DFT results

Formula	Functional	Lattice constant a [Å]	expt.
γ-Ni	LDA	3.424	a = 3.524 Å (fcc, 298 K)
cubic Heusler GaMnNi2	optB88-vdW	5.796	a = 5.824 Å (polycrystal, 295 K, powder X-ray diffraction)